DFT results

LaYSe4 (space group C2/m)
functional: PET-OMAD-S+D3(BJ) (machine-learned potential)
remark: doubtful: the cell and its end members may not have kept one structure
formation energy referenced to the C2/m phases of LaSe2 and YSe2: 12.05 meV/atom

HfTi4S3Se7 (space group P3m1), on the lattice of HfSn4S3Se7
functional: PBEsol+DMFT
maximum long-time d-shell magnetic moment in the paramagnetic phase: 0.047 Bohr magnetons
maximum equal-time d-shell moment: 1.434 Bohr magnetons

cubic TiOs2Sn (space group Fm-3m)
functional: v2-sregTM
density of states N(E) averaged over approximately E_F ± 0.2 eV: 0.034 states/eV per atom

tetragonal Ba4Ca3ScSb4 (space group I-42m)
functional: vdW-DF3-opt1
remark: doubtful: the average over energy may be far from the value at the Fermi level itself, and can even change the other way
density of states N(E) averaged over approximately E_F ± 0.4 eV: 1.251 states/eV per atom

cubic CaYCuZn (space group F-43m)
functional: HSEsol
bulk modulus B_0: 53 GPa

rhombohedral Ga4AlNAs4 (space group R3m)
functional: GGA-PBEsol
calculated energy gap: 0.00 eV

cubic SrLa2Se4 (space group Fd-3m)
functional: GGA-PBEsol
bulk modulus B_0: 44 GPa

hexagonal Ni2GaSb (space group P-6m2)
functional: HSE
calculated energy gap: 0.00 eV

hexagonal MgSn5 (space group P-62m)
functional: SevenNet-0 (machine-learned potential)
atomic volume: 27.0 Å³/atom

monoclinic Hf2ZrSnSe4S4 (space group C2/m)
functional: r2SCAN+rVV10
formation energy per atom: -1.36 eV atom⁻¹

Al3BAs4 (space group Pmm2)
functional: M05
calculated energy gap: 2.41 eV

tetragonal CdMg4S4Se (space group I-4m2)
functional: r2SCAN+D4
calculated lowest direct band-gap energy E_dir: 3.186 eV

orthorhombic CuGeO3
functional: HSE06+D3(BJ)
remark: not the ground state
magnetic moment per atom: 0.20 μB/atom

orthorhombic Y4Se3SCl4 (space group Fmm2)
functional: HSE06+D3(BJ)
wavenumber of the lowest-lying optical phonon at the Brillouin zone centre (negative if imaginary): 59.77 cm^-1

tetragonal YMnRuSi2 (space group I-4m2)
functional: LDA
magnetic moment per atom: 0.52 μB/atom

InGa5P3Sb3 (space group P3m1), -1% biaxial strain in the (11-20) plane
functional: HSE
calculated energy gap: 0.00 eV

rhombohedral Hf2TaZr3N6 (space group R32)
functional: SevenNet-l3i5 (machine-learned potential)
wavenumber of the lowest-lying optical phonon at the Brillouin zone centre (negative if imaginary): 118.2 cm^-1

tetragonal NbMnPt2 (space group I4/mmm)
functional: SevenNet-l3i5 (machine-learned potential)
remark: not the ground state
bulk modulus B_0: 197 GPa

orthorhombic Ca2PN3 (space group Cmc21)
functional: vdW-DF3-opt2
remark: doubtful
electron effective mass: 0.82 m_0

monoclinic MoAs2 (space group C2/m), starting from the C2/m structure
functional: HSE
density of states N(E) averaged over approximately E_F ± 0.2 eV: 0.207 states/eV per atom

tetragonal Cs2K2Mg4SbAs3 (space group I4mm), biaxially strained by +1.5% in the (001) plane
functional: PET-OMAD-S (machine-learned potential)
atomic volume: 30.4 Å³/atom

orthorhombic LaGeN2F (space group Cmcm), -2.4% axial strain along [100] at fixed cross-section
functional: HSE
wavenumber of the lowest-lying optical phonon at the Brillouin zone centre (negative if imaginary): 48.14 cm^-1

trigonal SnSi2Ge3 (space group P3m1)
functional: GGA-PBEsol
bulk modulus B_0: 68 GPa

PbCdSe2 (space group R3m)
functional: rev-vdW-DF2
calculated energy gap: 0.81 eV

trigonal WNbC2 (space group P31m)
functional: GGA-PBEsol
ab-plane electron-phonon resistivity at 300 K: 41.67 μΩ-cm
phonon-limited electrical resistivity ρ_c at 300 K: 73.79 μΩ-cm
EPC constant λ: 0.585
conduction-electron mean free path at 300 K: 3.895 nm

tetragonal RuCu (space group P4mm)
functional: BLYP
formation energy per atom: 0.21 eV atom⁻¹

Rb2HfIBr5 (space group I4mm)
functional: MS1
formation energy per atom: -1.72 eV atom⁻¹

orthorhombic Rb3K3OSe2 (space group Fmm2)
functional: GGA-PBEsol
atomic volume: 30.6 Å³/atom

orthorhombic SiCl2 (space group Pnma)
functional: rVV10
atomic volume: 27.0 Å³/atom
experimental value: SiCl2 (C2/c): volume 30.35 Å³/atom (293 K, diffraction)

Cs2SrI3Cl (space group Immm), on the lattice of Cs2CaI3Cl
functional: HLE17
calculated lowest direct band-gap energy E_dir: 5.254 eV

tetragonal Na2MgSiSe4 (space group I-42m), lattice parameters set to Na2CdSiSe4 values
functional: r²SCAN
nearest-neighbor distance averaged over all atoms: 2.554 Å
Mg-site bond length averaged over the 4 nearest neighbours: 2.643 Å

tetragonal MnFe2Co3 (space group P4/mmm), biaxially strained by -1.2% in the (110) plane
functional: r2SCAN+rVV10
atomic volume: 11.2 Å³/atom